We ran r²SCAN on Pd$_2$AuCuSn$_4$ (P312, trigonal) and found that its ΔE$_f$ is -0.28 eV/atom.
When Zr2IrNi3 (R-3m) is calculated with RPA@r2SCAN, the ΔE$_f$ is -0.55 eV/atom.
When Cu$_2$BiScSe$_4$ (I$\bar{4}$2m, tetragonal) is calculated with MS2, the ΔE$_f$ is -0.52 eV/atom.
We ran TM on Pt$_4$Zn$_3$Al (I4/mmm, tetragonal) and found that its ΔE$_f$ is -0.69 eV/atom.
We ran HSE06 on Hf$_2$V$_3$Rh (R$\bar{3}$m, rhombohedral) and found that its ΔE$_f$ is -0.41 eV/atom.
When KLaTa$_2$O$_6$ (Fm$\bar{3}$m, cubic) is calculated with PBEsol, the ΔE$_f$ is -2.88 eV/atom.
We ran HSE06 on HfZr$_2$Pd$_4$Ge$_2$Si$_2$ (Immm, orthorhombic) and found that its ΔE$_f$ is -0.96 eV/atom.
When WMo$_2$Te$_6$ (C2/m, monoclinic) is calculated with r²SCAN (remark: doubtful: it includes the strain energy of another functional's geometry), the ΔE$_f$ is -0.12 eV/atom.
When Mg$_2$Ga$_6$N (Fm$\bar{3}$m, cubic) is calculated with PBEsol, the ΔE$_f$ is 0.12 eV/atom.
We ran PET-MAD-S 1.6+D3(BJ) (machine-learned potential) on CuAl$_2$PTe$_2$ (I$\bar{4}$m2, tetragonal) and found that its ΔE$_f$ is -0.47 eV/atom.
When ordered W$_{0.5}$Mo$_{0.5}$O$_3$ (P4/nmm, tetragonal) is calculated with TPSS (remark: doubtful: it includes the strain energy of another functional's geometry), the ΔE$_f$ is -1.96 eV/atom.
When Ni4IrPdGe2 (P-4m2) is calculated with SevenNet-l3i5 (machine-learned potential), the ΔE$_f$ is -0.19 eV/atom.
We ran N12 on SrLuFe$_2$O$_5$ (P4/mmm, tetragonal) (remark: doubtful) and found that its ΔE$_f$ is -2.09 eV/atom.
When Ge$_3$Bi$_2$Te$_6$ (R$\bar{3}$m, rhombohedral) is calculated with LDA (remark: doubtful: it includes the strain energy of another functional's geometry), the ΔE$_f$ is -0.12 eV/atom. When it is measured, the formation enthalpy is -266.9 kJ/mol, or -0.2515 eV/atom (powder, 298 K, EMF of concentration cells).
When SrTaBiO$_6$ (P312, trigonal) is calculated with PBEsol, the ΔE$_f$ is -2.23 eV/atom.
When HfW2S8 (P-3m1) is calculated with r2SCAN+D3(BJ), the ΔE$_f$ is -0.67 eV/atom.
We ran PBEsol on Ba$_2$SrWS$_6$ (C2/m, monoclinic) and found that its ΔE$_f$ is -1.40 eV/atom.
We ran r²SCAN on V5AlC2 (P-6m2) and found that its ΔE$_f$ is -0.45 eV/atom.
We ran HSE06 on V2MoIr9 (P4/mmm) and found that its ΔE$_f$ is -0.51 eV/atom.
We ran r2SCAN+rVV10 on ordered SnMoS$_{1.5}$Se$_{2.5}$ (P3m1, trigonal) and found that its ΔE$_f$ is -0.44 eV/atom.
We ran rev-vdW-DF2 on NiGe$_2$F$_6$ (C2/m, monoclinic) and found that its ΔE$_f$ is -2.02 eV/atom.
When Hf$_2$TaNiSi$_4$ (Pmm2, orthorhombic) is calculated with r²SCAN, the ΔE$_f$ is -0.34 eV/atom.
When C$_{20}$H$_{13}$Br$_2$P (P$\bar{1}$, triclinic) is calculated with LDA (remark: doubtful: it includes the strain energy of another functional's geometry), the ΔE$_f$ is 0.01 eV/atom.
We ran PBEsol on ZnIrBr$_6$ (P3, trigonal) and found that its ΔE$_f$ is -0.53 eV/atom.
We ran SCAN+rVV10 on NbV$_5$C$_3$ (P31m, trigonal) and found that its ΔE$_f$ is -0.55 eV/atom.
We ran PBEsol on ordered PbS$_{0.2}$Se$_{0.8}$ (I4/m, tetragonal) and found that its ΔE$_f$ is -0.53 eV/atom.
We ran LDA on ordered LuTe$_{0.5}$S$_{0.5}$ (R3m, rhombohedral) and found that its ΔE$_f$ is -1.69 eV/atom.
We ran HSE06 on ZnN$_4$H$_8$Cl$_2$ (C2/m, monoclinic) and found that its ΔE$_f$ is -0.44 eV/atom.
We ran PBEsol on Ba$_2$CoB$_2$O$_6$ (R$\bar{3}$m, rhombohedral) and found that its ΔE$_f$ is -2.42 eV/atom.
When L12 Cu$_3$Ag is calculated with PBEsol, the ΔE$_f$ is 0.07 eV/atom.
We ran r2SCAN+SOC on WSbS$_5$ (C2/c, monoclinic) (remark: doubtful: it includes the strain energy of another functional's geometry) and found that its ΔE$_f$ is -0.19 eV/atom.
We ran PBEsol on Mg$_4$RuZn$_3$ (P4/mmm, tetragonal) and found that its ΔE$_f$ is -0.01 eV/atom.